formula; symmetry; case; method; result; measured
tetragonal Al₂CdGeN₄; I4̄2m; -; HSE; calculated band gap 3.39 eV; -
monoclinic Zn₇Mg₄₀PbN₃₂; Cm; spin-paired calculation; r2SCANh; ρ 3.50 g/cm³; -
triclinic AlMg₂AsN₄; P1; -; r²SCAN; "ρ 3.71 g/cm³; energy relative to competing phases 35 meV per atom; cohesive energy 4.49 eV/atom"; -
ZrVW; Imma; -; r2SCAN+rVV10; "elongation of the Wulff polyhedron 1.02; flatness of the equilibrium crystal habit 1.01; weighted surface energy of the Wulff shape 2.826 J m⁻²; E_form (5 nm NP) 0.319 eV/atom; Wulff crystal sphericity 0.97"; -
monoclinic KSbP₂S₆; P2₁; -; evGW0; calculated band gap 3.77 eV; optical gap 2.9 eV (give or take 0.1, at room temperature, by diffuse reflectance, on a powder)
monoclinic MgCu₂SiSe₃S; Cm; -; r²SCAN; average volume per atom 21.0 Å³ per atom; -
tetragonal Y₂CaS₂F₄; I4/mmm; -; r²SCAN; average volume per atom 15.3 Å³ per atom; -
SrCu; P63/mmc; -; r2SCAN+rVV10; "elongation of the Wulff polyhedron 1; flatness of the equilibrium crystal habit 1.82; relative area of the most exposed facet family in the Wulff construction 37 %; weighted surface energy of the Wulff shape 0.61 J m⁻²; E_form (5 nm NP) 0.104 eV/atom; Wulff crystal sphericity 0.90"; -
CsYHgS3; Cmcm; (010) surface; r2SCAN+rVV10; "semilocal EA 1.00 eV; VBM depth below vacuum (semi-local functional) 3.49 eV"; -
BiGeTe3; R-3; neutral Te vacancy, Te-rich; r2SCAN+D4; energy of formation 1.25 eV; -
orthorhombic iridium(IV) selenide; Pnma; -; r²SCAN; "elongation of the Wulff polyhedron 1.33; flatness of the equilibrium crystal habit 1.19; relative area of the most exposed facet family in the Wulff construction 29 %; weighted surface energy of the Wulff shape 0.809 J m⁻²; E_form (5 nm NP) -0.284 eV/atom; Wulff crystal sphericity 0.90"; -
monoclinic ZrSi₂O₆; C2/c; Sb interstitial; r2SCAN, against HSE06's band edges; "depth of the donor charge transition level from the CBM 2.18 eV; defect acceptor level above the valence band edge 5.12 eV; deepest defect level measured from the nearest band edge 2.99 eV"; -
tetragonal bismuth oxytelluride; I4/mmm; -; a learned potential, on slabs that it relaxed and DFT didn't; "area-weighted surface energy of the Wulff shape (MLIP-relaxed slabs, no DFT relaxation) 0.58 J m⁻²; percentage area of the dominant form in the equilibrium habit, from slabs optimised with a machine-learned interatomic potential and not DFT 30 %; flatness of the equilibrium crystal shape from slabs relaxed with a machine-learning potential rather than DFT 1.103; Wulff shape elongation (MLIP-relaxed slabs, no DFT relaxation) 1; sphericity Ψ of the Wulff construction from slabs optimized with a machine-learned interatomic potential and not with DFT 0.97"; -
monoclinic Al₂Na₇Sb₅; P2₁/m; -; r2SCAN+rVV10; "ρ 3.67 g/cm³; energy relative to competing phases -29 meV per atom; cohesive energy 2.61 eV/atom"; Al2Na7Sb5 (monoclinic): density 3.6 g/cm³ (calculated from X-ray cell)
hexagonal Sn₃Ti₅O; P6₃/mcm; -; r²SCAN; bulk modulus B_0 129 GPa; -
tetragonal GaY₅Se₄; I4/m; -; r²SCAN; "ρ 5.64 g/cm³; energy relative to competing phases -8 meV per atom; cohesive energy 5.19 eV/atom; Fermi-level density of states 0.30 per eV per atom"; -
ullmannite-type IrBiSe; -; -; DD-r2SCANH with spin-orbit coupling; calculated band gap 0.83 eV; -
Y6CrGe2S14; P1; -; r2SCAN+rVV10; "energy of the next band above the CBM at the same k-point, relative to the CBM 0.34 eV; closest approach in energy of the top valence band to the next lower band around the VBM 1.17 eV; lowest hole effective mass in any crystal direction 5.49 mₑ; highest hole effective mass in any crystal direction 25.41 mₑ; absolute VBM offset between spin channels 1.86 eV; energy separation between the highest and second-highest valence bands at the VBM k-point 1.42 eV"; -
monoclinic P₂Te₂O₉; Cc; -; r2SCAN+rVV10; "ρ 4.58 g/cm³; energy relative to competing phases -24 meV per atom; cohesive energy 4.69 eV/atom"; -
orthorhombic Pd₆Mg₅Y; Cmmm; (121) facet; r²SCAN; work function 3.90 eV; -
orthorhombic NbAgCs₂Te₄; Fddd; -; r2SCAN+rVV10; magnetic moment 0.00 Bohr magnetons per atom; -
La2Cu2Ag; Cmmm; (041) surface; LDA; work function 3.14 eV; -
tetragonal Ru₃CoSc₄; I4/mmm; (105) facet; r²SCAN; surface energy σ 1.98 J m⁻²; -
rhombohedral InSb₃Te₆; R3m; -; r2SCAN+rVV10; "ρ 6.38 g/cm³; energy relative to competing phases 4 meV per atom; cohesive energy 2.80 eV/atom"; -